DFT results

| compound | symmetry | system | theory | calculated band gap [eV] | experiment |
|---|---|---|---|---|---|
| MnP-type platinum monogermanide | Pnma, orthorhombic | +0.8% (001) biaxial strain | LDA | 0.00 | unstrained PtGe (Pnma): band gap = 0 eV (a metal, no gap) |
| LiBiO$_{2}$ | R$\bar{3}$m, rhombohedral | - | PBE0@PBE | 2.82 | - |